{"formula": "TaSi", "sg": "No. 62", "case": "uniaxially strained by +1% along [001], zero transverse strain", "xc": "HSE06", "density of states within about 0.2 eV of the Fermi level [states/eV per atom]": 0.404, "energy relative to the unstrained cell [meV/atom]": 2.077, "uniaxial stress, positive in tension [GPa]": 4.325}
{"formula": "In2Pt2Ba", "sg": "No. 139", "xc": "r2SCAN", "density [g/cm³]": 10.35, "mean distance to the nearest neighbour [Å]": 2.888, "lattice constant a [Å]": 4.559, "lattice constant c [Å]": 11.69, "mean distance from the In site to its 4 nearest neighbours [Å]": 2.768}
{"formula": "rhombohedral Sb", "sg": "R-3m", "xc": "HSE06", "volume [Å³/atom]": 31.1, "experimental value": "volume 30.20 Å³/atom (diffraction)"}
{"formula": "WTaN2", "sg": "No. 26", "xc": "PBEsol", "density of states within about 0.2 eV of the Fermi level [states/eV per atom]": 0.578}